Computed values

2H-MoTe₂ (space group P6₃/mmc), +1.5% (0001) biaxial strain by LDA → calculated Eg 0.62 eV [measured: unstrained MoTe2 (P63/mmc): band gap 1.0 eV (single crystal, resistivity versus temperature)]
ZnSnO3 (space group C2/m), -0.8% biaxial strain in the (100) plane by PET-OMat-S (machine-learned potential) → atomic volume 12.7 A^3/atom
hexagonal BaGeSb₂Zn (space group P6̄m2) by PET-MAD-S 1.6 (machine-learned potential) (remark: without LO-TO splitting) → maximum zone-center phonon frequency (no LO-TO splitting) 201 1/cm
rhombohedral LiMoOS (space group R3m), P = 5 GPa by PBEsol → DOS near EF (about ±0.2 eV) 0.370 states/eV per atom, ⟨vF⟩ 4.724 10⁵ m/s
orthorhombic Mg₂MnO₄ (space group Pbam) by PBE+U → unit cell dimension a 5.131 Å, b lattice parameter 9.078 Å, length of lattice vector c 2.932 Å
hexagonal N₄NbZr₃ (space group P6̄m2) by RPBE (remark: doubtful: it includes the strain energy of another functional's geometry) → formation enthalpy -1.55 eV/atom
tetragonal GaN₆Sc₄Y (space group P4mm), P = 9 GPa by HSE06 → calculated lowest direct band-gap energy E_dir 0.916 eV
cubic AlO₆Pb₂Ta (space group Fm3̄m), constrained to the Ba₂AlTaO₆ lattice by PBE (remark: without LO-TO splitting) → maximum zone-center phonon frequency (no LO-TO splitting) 746 1/cm
rhombohedral NiPd (space group R3̄m) by rVV10 → net spin moment 0.53 μ_B/atom
monoclinic Al₃In₃PSb₅ (space group Pm) by PBE+D4 → calculated Eg 0.00 eV
monoclinic MoO₈TaV (space group Cm) by HSE06 → calculated lowest direct band-gap energy E_dir 2.792 eV
Y3GaO6 (space group Cmc21), +1% uniaxial strain along [001] by GLLB-SC (remark: doubtful) → directionally averaged hole effective mass (harmonic mean) 2.367 m0
hexagonal Ba₃O₉SnTa₂ (space group P6₃/mmc) by r2SCAN → atomic volume 16.4 A^3/atom
tetragonal BiGeSbTe₄ (space group I4̄m2) by MACE-MPA-0 (machine-learned potential) → atomic volume 33.2 A^3/atom
NiAs3O9 (space group Cc) by PBE+U → formation enthalpy -1.39 eV/atom
monoclinic GeO₆Si₂ (space group C2), +2.4% (001) biaxial strain by HSE06 → calculated Eg 6.64 eV
sidorenkite (CMnNa₃O₇P), uniaxially strained by -1.6% along [010] by MACE-MPA-0 (machine-learned potential) → atomic volume 12.5 A^3/atom [measured: unstrained CMnNa3O7P (P21/m): volume 12.04 Å³/atom (diffraction)]
AsB, 2D slab by LDA → electron affinity (EA) 4.39 eV
hexagonal Ge₃Mg₂O₈ (space group P6₃mc) by SevenNet-l3i5 (machine-learned potential) → incompressibility 146 GPa
wurtzite CdTe by PBE0 → calculated lowest direct band-gap energy E_dir 2.038 eV [measured: CdTe (P63mc): band gap 1.47 eV (film, UV-Vis absorption)]
GaN (space group Fmm2), at 1.5 GPa by rVV10 → atomic volume 13.7 A^3/atom [measured: GaN (P63mc) at ambient pressure: volume 11.52 Å³/atom (diffraction)]
trigonal ordered Ga₀.₅Al₀.₅P₀.₈₇₅As₀.₁₂₅ (space group P3m1) by PBE0@PBE → calculated lowest direct band-gap energy E_dir 2.742 eV
rhombohedral BiC₂Ta (space group R3m) by MACE-MPA-0+D3(BJ) (machine-learned potential) (remark: doubtful: it relaxed to a cell whose proportions differ from the given one's by over 8%) → single-crystal elastic constant C11 176.0 GPa, single-crystal elastic constant C12 101.7 GPa, single-crystal elastic constant C13 84.71 GPa, single-crystal elastic constant C33 187.0 GPa, single-crystal elastic constant C44 -9.77 GPa
hexagonal ordered Ba₀.₅Sr₀.₅ZrSe₃ (space group P6̄m2) by PBEsol → atomic volume 26.8 A^3/atom
Zr2N2O (space group P1), -4.5% uniaxial strain along [001], other dimensions held by PBE (remark: doubtful) → directionally averaged hole effective mass (harmonic mean) 0.946 m0
hexagonal Fe₃Mn (space group P6̄m2) by LDA → DOS near EF (about ±0.2 eV) 1.140 states/eV per atom, ⟨vF⟩ 3.332 10⁵ m/s
H4MgCdO4, sheet by PBE → electron band mass 0.51 m0
orthorhombic NbO₈TiV₂ (space group Cmm2), shear strain of +3% between the [001] and [100] directions by PBE → net spin moment 0.25 μ_B/atom
hexagonal CuMgO₂ (space group P6̄m2) by rSCAN → DOS near EF (about ±0.2 eV) 0.411 states/eV per atom, ⟨vF⟩ 3.168 10⁵ m/s
tetragonal O₈ScSi₂Ta (space group I4̄m2), uniaxially strained by +1% along [001] by PBE → electron band mass 1.76 m0
LiRuCd2 (space group Fm-3m) by LDA → lowest zone-center optical phonon frequency (negative if imaginary) 145.8 1/cm
hexagonal Fe₂SbTe (space group P6̄m2), under uniaxial strain of +1.6% in the [0001] direction, other dimensions fixed by HSE06 → calculated Eg 0.00 eV